Relaxed structures from a DFT study of Ce on B's site in BP (F-43m)

They can include metastable forms and reference structures, such as a clean host or a free molecule. Learned potentials proposed many of the starting structures, and made any amorphous part.

A periodic cell (B26CeP27, charge +1), relaxed in HSE06 with forces of up to 0.38 eV/Å left:
54
Lattice="-6.8043 0 6.8043 0 6.8043 6.8043 -6.8043 6.8043 0" pbc="T T T"
Ce -6.814 6.819 0.83
P -3.401 3.405 3.346
P -5.683 5.686 3.376
P -7.924 7.928 3.38
B -2.267 2.274 4.487
B -4.536 4.536 4.485
B -6.803 6.807 4.53
P -5.685 3.416 5.606
P -7.94 5.669 5.643
P -3.417 5.686 5.604
P -10.189 7.927 5.605
P -5.665 7.944 5.644
P -7.922 10.198 5.607
B -4.499 2.306 6.656
B -2.304 4.504 6.656
B -6.794 4.541 6.773
B -9.069 6.815 6.773
B -4.537 6.798 6.773
B -6.812 9.073 6.773
P -7.928 3.406 7.886
P -10.204 5.68 7.887
P -5.671 5.675 7.903
P -7.935 7.938 7.903
P -3.401 7.932 7.888
P -10.205 10.209 7.916
P -5.676 10.207 7.886
P -11.944 8.47 8.292
P -8.466 11.948 8.291
B -9.07 4.539 9.034
B -6.803 6.807 9.039
B -4.535 9.074 9.034
B -6.796 2.344 9.103
B -4.554 4.557 9.063
B -11.273 6.81 9.097
B -2.336 6.802 9.102
B -9.052 9.057 9.063
B -6.808 11.273 9.097
P -7.938 5.672 10.159
P -10.165 7.934 10.218
P -5.668 7.941 10.159
P -7.929 10.166 10.221
P -12.48 10.254 10.224
P -10.247 12.482 10.221
B -6.81 4.55 11.307
B -9.068 6.798 11.299
B -4.539 6.815 11.301
B -11.334 9.08 11.334
B -6.796 9.065 11.305
B -9.075 11.336 11.334
P -7.975 7.966 12.34
P -12.436 12.452 12.347
P -10.204 10.208 12.464
B -9.06 9.063 13.559
B -11.347 11.353 13.559

A periodic cell (B26CeP27, net moment 1 μB), relaxed in HSE06 with forces of up to 0.17 eV/Å left:
54
Lattice="-6.8043 0 6.8043 0 6.8043 6.8043 -6.8043 6.8043 0" pbc="T T T"
Ce -6.806 6.812 0.816
P -3.401 3.404 3.349
P -5.67 5.673 3.387
P -7.936 7.942 3.389
B -2.274 2.28 4.504
B -4.528 4.529 4.503
B -6.803 6.807 4.525
P -5.688 3.4 5.608
P -7.941 5.669 5.644
P -3.399 5.69 5.606
P -10.207 7.924 5.607
P -5.665 7.944 5.644
P -7.918 10.214 5.609
B -4.516 2.292 6.661
B -2.286 4.519 6.659
B -6.795 4.534 6.771
B -9.076 6.815 6.771
B -4.53 6.799 6.772
B -6.811 9.079 6.772
P -7.929 3.399 7.888
P -10.212 5.681 7.889
P -5.67 5.673 7.899
P -7.937 7.94 7.899
P -3.394 7.932 7.89
P -10.204 10.21 7.876
P -5.676 10.214 7.889
P -11.909 8.507 8.356
P -8.501 11.912 8.355
B -9.071 4.539 9.032
B -4.548 4.551 9.046
B -6.803 6.807 9.036
B -9.058 9.063 9.045
B -4.535 9.074 9.032
B -6.81 2.338 9.111
B -11.278 6.799 9.108
B -2.329 6.816 9.109
B -6.794 11.277 9.108
P -7.938 5.673 10.16
P -10.166 7.938 10.202
P -5.668 7.941 10.161
P -7.932 10.167 10.204
P -12.477 10.251 10.206
P -10.245 12.479 10.204
B -6.798 4.54 11.298
B -9.074 6.812 11.293
B -4.534 6.801 11.296
B -11.337 9.079 11.331
B -6.808 9.073 11.298
B -9.073 11.339 11.331
P -7.978 7.972 12.337
P -12.435 12.445 12.341
P -10.205 10.208 12.455
B -9.065 9.068 13.554
B -11.344 11.348 13.554

A periodic cell (B26CeP27, charge -1, net moment 2 μB), relaxed in HSE06 with forces of up to 0.23 eV/Å left:
54
Lattice="-6.8043 0 6.8043 0 6.8043 6.8043 -6.8043 6.8043 0" pbc="T T T"
Ce -6.831 6.842 0.814
P -3.4 3.404 3.341
P -5.672 5.674 3.375
P -7.935 7.94 3.388
B -2.275 2.276 4.5
B -4.528 4.535 4.496
B -6.801 6.805 4.534
P -5.689 3.405 5.603
P -7.937 5.668 5.642
P -3.401 5.692 5.601
P -10.205 7.922 5.605
P -5.667 7.942 5.643
P -7.917 10.211 5.607
B -4.515 2.296 6.658
B -2.287 4.52 6.658
B -6.794 4.537 6.777
B -9.072 6.811 6.774
B -4.531 6.8 6.776
B -6.809 9.075 6.777
P -7.926 3.401 7.886
P -10.208 5.676 7.885
P -5.672 5.673 7.896
P -7.932 7.939 7.895
P -3.394 7.932 7.888
P -10.205 10.21 7.877
P -5.673 10.209 7.887
P -11.902 8.512 8.358
P -8.511 11.899 8.363
B -9.07 4.536 9.033
B -4.551 4.552 9.049
B -6.802 6.806 9.038
B -9.055 9.059 9.044
B -4.532 9.073 9.033
B -6.808 2.343 9.118
B -11.273 6.798 9.1
B -2.34 6.811 9.114
B -6.79 11.275 9.106
P -7.933 5.673 10.154
P -10.166 7.934 10.197
P -5.67 7.937 10.154
P -7.927 10.168 10.2
P -12.482 10.254 10.21
P -10.251 12.481 10.209
B -6.797 4.544 11.307
B -9.077 6.809 11.287
B -4.537 6.801 11.303
B -11.33 9.08 11.333
B -6.805 9.076 11.296
B -9.077 11.333 11.334
P -7.985 7.979 12.321
P -12.437 12.448 12.358
P -10.202 10.205 12.46
B -9.064 9.065 13.562
B -11.339 11.344 13.564

A periodic cell (B26CeP27, charge +1, net moment 2 μB), relaxed in HSE06 with forces of up to 0.14 eV/Å left:
54
Lattice="-6.8043 0 6.8043 0 6.8043 6.8043 -6.8043 6.8043 0" pbc="T T T"
Ce -6.809 6.811 0.826
P -3.401 3.404 3.338
P -5.683 5.686 3.371
P -7.923 7.928 3.373
B -2.266 2.273 4.478
B -4.536 4.537 4.477
B -6.803 6.807 4.525
P -5.683 3.422 5.603
P -7.939 5.67 5.642
P -3.423 5.685 5.599
P -10.183 7.928 5.6
P -5.667 7.944 5.642
P -7.923 10.192 5.602
B -4.495 2.309 6.638
B -2.306 4.502 6.637
B -6.794 4.542 6.774
B -9.068 6.816 6.774
B -4.538 6.798 6.774
B -6.812 9.072 6.774
P -7.926 3.404 7.886
P -10.206 5.683 7.887
P -5.671 5.675 7.905
P -7.934 7.938 7.905
P -3.401 7.931 7.888
P -5.678 10.207 7.887
P -10.204 10.21 7.956
P -11.915 8.5 8.29
P -8.496 11.917 8.29
B -9.069 4.54 9.03
B -6.803 6.807 9.043
B -4.537 9.072 9.031
B -6.789 2.344 9.097
B -4.561 4.565 9.079
B -11.272 6.819 9.093
B -2.335 6.796 9.094
B -9.044 9.05 9.078
B -6.814 11.272 9.093
P -7.939 5.67 10.16
P -10.164 7.932 10.224
P -5.667 7.942 10.161
P -7.925 10.166 10.227
P -12.484 10.254 10.229
P -10.247 12.487 10.226
B -6.812 4.55 11.31
B -9.069 6.795 11.3
B -4.54 6.817 11.305
B -11.334 9.082 11.337
B -6.793 9.065 11.309
B -9.076 11.336 11.337
P -7.977 7.967 12.341
P -12.438 12.453 12.351
P -10.204 10.208 12.469
B -9.06 9.062 13.56
B -11.349 11.353 13.56

A periodic cell (B26CeP27, charge +2, net moment 1 μB), relaxed in DD-RSH-CAM with forces of up to 0.44 eV/Å left:
54
Lattice="-6.8043 0 6.8043 0 6.8043 6.8043 -6.8043 6.8043 0" pbc="T T T"
Ce -6.802 6.819 0.824
P -3.401 3.405 3.332
P -5.695 5.7 3.354
P -7.911 7.915 3.356
B -2.257 2.265 4.455
B -4.545 4.545 4.455
B -6.803 6.807 4.523
P -5.675 3.443 5.6
P -7.935 5.673 5.643
P -3.446 5.68 5.595
P -10.16 7.934 5.596
P -5.671 7.94 5.643
P -7.931 10.171 5.6
B -4.474 2.326 6.621
B -2.328 4.484 6.622
B -6.791 4.548 6.775
B -9.061 6.817 6.776
B -4.545 6.797 6.776
B -6.815 9.065 6.776
P -7.926 3.412 7.882
P -10.199 5.683 7.883
P -5.675 5.679 7.912
P -7.931 7.934 7.912
P -3.407 7.93 7.884
P -5.679 10.202 7.882
P -10.205 10.209 8.046
P -11.943 8.473 8.213
P -8.472 11.941 8.217
B -9.068 4.541 9.031
B -4.537 9.072 9.031
B -6.772 2.352 9.08
B -4.58 4.582 9.112
B -11.265 6.836 9.077
B -6.803 6.807 9.051
B -2.343 6.777 9.081
B -9.027 9.031 9.112
B -6.834 11.263 9.078
P -7.942 5.669 10.161
P -10.166 7.93 10.247
P -5.664 7.944 10.161
P -10.246 12.487 10.248
P -7.923 10.164 10.251
P -12.487 10.253 10.252
B -6.829 4.556 11.32
B -9.063 6.78 11.311
B -4.543 6.834 11.312
B -11.334 9.082 11.348
B -6.777 9.058 11.319
B -9.076 11.335 11.347
P -7.979 7.969 12.346
P -12.432 12.449 12.348
P -10.205 10.208 12.479
B -9.058 9.061 13.565
B -11.351 11.356 13.565

A periodic cell (B26CeP27, charge +1), relaxed in DD-RSH-CAM with forces of up to 0.14 eV/Å left:
54
Lattice="-6.8043 0 6.8043 0 6.8043 6.8043 -6.8043 6.8043 0" pbc="T T T"
Ce -6.829 6.834 0.773
P -3.401 3.404 3.354
P -5.678 5.679 3.391
P -7.929 7.934 3.398
B -2.276 2.281 4.506
B -4.527 4.528 4.503
B -6.802 6.806 4.534
P -5.693 3.408 5.61
P -7.942 5.667 5.644
P -3.408 5.694 5.608
P -10.199 7.919 5.611
P -5.663 7.946 5.644
P -7.914 10.206 5.612
B -4.51 2.299 6.665
B -2.295 4.512 6.664
B -6.795 4.539 6.774
B -9.07 6.812 6.774
B -4.535 6.8 6.774
B -6.809 9.073 6.775
P -7.929 3.405 7.885
P -10.202 5.675 7.886
P -5.67 5.674 7.901
P -7.936 7.938 7.901
P -3.401 7.934 7.886
P -10.206 10.209 7.869
P -5.673 10.205 7.885
P -11.941 8.47 8.343
P -8.467 11.947 8.341
B -9.071 4.535 9.042
B -4.545 4.549 9.044
B -6.802 6.806 9.037
B -9.061 9.065 9.042
B -4.532 9.075 9.042
B -6.814 2.341 9.111
B -11.276 6.789 9.104
B -2.332 6.821 9.111
B -6.788 11.275 9.103
P -7.935 5.672 10.159
P -10.164 7.937 10.203
P -5.668 7.939 10.159
P -7.932 10.165 10.204
P -12.476 10.256 10.211
P -10.248 12.478 10.209
B -6.804 4.545 11.305
B -9.073 6.802 11.293
B -4.537 6.809 11.301
B -11.337 9.076 11.326
B -6.8 9.073 11.297
B -9.071 11.338 11.326
P -7.974 7.968 12.328
P -10.204 10.207 12.445
P -12.442 12.456 12.351
B -9.063 9.067 13.562
B -11.343 11.347 13.564

A periodic cell (B26CeP27, charge +1), relaxed in DD-RSH-CAM with forces of up to 0.24 eV/Å left:
54
Lattice="-6.8043 0 6.8043 0 6.8043 6.8043 -6.8043 6.8043 0" pbc="T T T"
Ce -6.815 6.821 0.823
P -3.401 3.405 3.346
P -5.684 5.687 3.373
P -7.923 7.927 3.377
B -2.266 2.272 4.484
B -4.537 4.537 4.483
B -6.803 6.807 4.53
P -5.683 3.42 5.606
P -7.939 5.67 5.644
P -3.42 5.686 5.603
P -10.186 7.928 5.604
P -5.666 7.944 5.644
P -7.923 10.194 5.606
B -4.499 2.306 6.65
B -2.304 4.504 6.649
B -6.792 4.542 6.773
B -9.068 6.816 6.773
B -4.538 6.797 6.773
B -6.814 9.071 6.774
P -7.927 3.408 7.886
P -10.202 5.681 7.887
P -5.67 5.675 7.906
P -7.936 7.939 7.906
P -3.403 7.931 7.887
P -10.205 10.209 7.935
P -5.677 10.205 7.886
P -11.928 8.487 8.295
P -8.481 11.931 8.295
B -9.07 4.54 9.036
B -6.803 6.807 9.04
B -4.536 9.073 9.036
B -6.795 2.345 9.1
B -4.557 4.56 9.07
B -11.273 6.812 9.095
B -2.336 6.8 9.099
B -9.049 9.053 9.07
B -6.809 11.271 9.095
P -7.937 5.673 10.16
P -10.165 7.934 10.22
P -5.668 7.941 10.16
P -7.929 10.165 10.223
P -12.48 10.253 10.225
P -10.246 12.482 10.222
B -6.813 4.546 11.307
B -9.07 6.796 11.299
B -4.536 6.817 11.3
B -11.335 9.079 11.336
B -6.794 9.067 11.305
B -9.074 11.337 11.336
P -7.981 7.974 12.335
P -12.429 12.444 12.338
P -10.204 10.208 12.463
B -9.061 9.064 13.561
B -11.347 11.351 13.561

A periodic cell (B26CeP27, net moment 1 μB), relaxed in DD-RSH-CAM with forces of up to 0.28 eV/Å left:
54
Lattice="-6.8043 0 6.8043 0 6.8043 6.8043 -6.8043 6.8043 0" pbc="T T T"
Ce -6.808 6.812 0.82
P -3.401 3.405 3.35
P -5.67 5.672 3.386
P -7.937 7.942 3.389
B -2.275 2.281 4.505
B -4.528 4.529 4.503
B -6.803 6.807 4.525
P -5.688 3.401 5.608
P -7.941 5.669 5.643
P -3.399 5.69 5.606
P -10.207 7.924 5.606
P -5.665 7.944 5.643
P -7.918 10.213 5.609
B -4.52 2.289 6.659
B -2.283 4.521 6.659
B -6.795 4.535 6.772
B -9.076 6.815 6.771
B -4.53 6.799 6.771
B -6.811 9.079 6.772
P -7.93 3.4 7.889
P -10.211 5.68 7.889
P -5.669 5.673 7.898
P -7.937 7.94 7.898
P -3.394 7.932 7.889
P -10.205 10.209 7.878
P -5.676 10.214 7.888
P -11.908 8.508 8.356
P -8.502 11.91 8.355
B -9.071 4.54 9.033
B -4.548 4.551 9.047
B -6.803 6.807 9.036
B -9.058 9.063 9.046
B -4.535 9.074 9.032
B -6.813 2.339 9.11
B -11.278 6.796 9.106
B -2.329 6.817 9.109
B -6.793 11.276 9.107
P -7.938 5.673 10.16
P -10.166 7.938 10.202
P -5.668 7.941 10.16
P -7.932 10.168 10.203
P -12.478 10.251 10.205
P -10.245 12.48 10.203
B -6.798 4.541 11.299
B -9.074 6.813 11.294
B -4.533 6.801 11.295
B -11.337 9.078 11.33
B -6.808 9.074 11.298
B -9.073 11.339 11.33
P -7.977 7.974 12.337
P -12.434 12.446 12.341
P -10.205 10.209 12.454
B -9.065 9.069 13.554
B -11.344 11.348 13.554

A periodic cell (B26CeP27, charge -1, net moment 2 μB), relaxed in DD-RSH-CAM with forces of up to 0.26 eV/Å left:
54
Lattice="-6.8043 0 6.8043 0 6.8043 6.8043 -6.8043 6.8043 0" pbc="T T T"
Ce -6.838 6.85 0.812
P -3.4 3.404 3.341
P -5.671 5.674 3.374
P -7.936 7.941 3.39
B -2.276 2.278 4.503
B -4.527 4.534 4.497
B -6.801 6.804 4.534
P -5.689 3.405 5.602
P -7.937 5.668 5.642
P -3.402 5.692 5.601
P -10.205 7.922 5.605
P -5.666 7.942 5.643
P -7.916 10.211 5.607
B -4.517 2.294 6.656
B -2.286 4.52 6.657
B -6.794 4.536 6.778
B -9.071 6.811 6.776
B -4.531 6.8 6.777
B -6.809 9.074 6.778
P -7.926 3.401 7.886
P -10.207 5.674 7.886
P -5.672 5.673 7.896
P -7.932 7.938 7.895
P -3.392 7.931 7.887
P -10.206 10.21 7.882
P -5.672 10.209 7.886
P -11.897 8.517 8.36
P -8.514 11.893 8.364
B -9.07 4.537 9.034
B -6.802 6.806 9.038
B -9.054 9.058 9.045
B -4.531 9.073 9.033
B -6.81 2.344 9.118
B -4.552 4.552 9.051
B -11.274 6.795 9.097
B -2.339 6.81 9.116
B -6.789 11.275 9.102
P -7.932 5.672 10.154
P -10.167 7.933 10.195
P -5.668 7.937 10.153
P -7.927 10.169 10.197
P -12.482 10.254 10.211
P -10.251 12.48 10.209
B -6.797 4.545 11.31
B -9.078 6.808 11.287
B -4.537 6.8 11.304
B -11.331 9.08 11.334
B -6.803 9.078 11.292
B -9.076 11.333 11.334
P -7.988 7.985 12.313
P -12.437 12.45 12.361
P -10.202 10.205 12.459
B -9.063 9.066 13.562
B -11.339 11.344 13.565

A periodic cell (B26CeP27, charge +1, net moment 2 μB), relaxed in DD-RSH-CAM with forces of up to 0.19 eV/Å left:
54
Lattice="-6.8043 0 6.8043 0 6.8043 6.8043 -6.8043 6.8043 0" pbc="T T T"
Ce -6.81 6.812 0.823
P -3.401 3.404 3.339
P -5.683 5.686 3.371
P -7.924 7.928 3.374
B -2.266 2.273 4.48
B -4.536 4.536 4.479
B -6.803 6.807 4.526
P -5.684 3.423 5.603
P -7.939 5.67 5.641
P -3.423 5.686 5.6
P -10.183 7.927 5.6
P -5.666 7.943 5.642
P -7.922 10.191 5.603
B -4.497 2.307 6.637
B -2.305 4.502 6.637
B -6.794 4.542 6.775
B -9.068 6.815 6.775
B -4.537 6.798 6.774
B -6.812 9.071 6.775
P -7.927 3.405 7.886
P -10.206 5.682 7.887
P -5.671 5.676 7.905
P -7.934 7.938 7.905
P -3.4 7.93 7.887
P -5.677 10.207 7.886
P -10.205 10.209 7.958
P -11.91 8.506 8.294
P -8.5 11.911 8.294
B -9.07 4.541 9.031
B -6.803 6.807 9.043
B -4.536 9.072 9.031
B -6.792 2.343 9.096
B -4.562 4.565 9.08
B -11.274 6.817 9.092
B -2.334 6.796 9.095
B -9.044 9.049 9.079
B -6.812 11.271 9.092
P -7.939 5.67 10.159
P -10.166 7.932 10.223
P -5.666 7.942 10.16
P -7.925 10.167 10.226
P -12.485 10.253 10.228
P -10.246 12.487 10.226
B -6.812 4.55 11.31
B -9.069 6.795 11.3
B -4.54 6.817 11.304
B -11.334 9.082 11.337
B -6.792 9.067 11.306
B -9.076 11.336 11.337
P -7.98 7.973 12.336
P -12.436 12.451 12.348
P -10.205 10.209 12.469
B -9.06 9.063 13.56
B -11.349 11.354 13.561
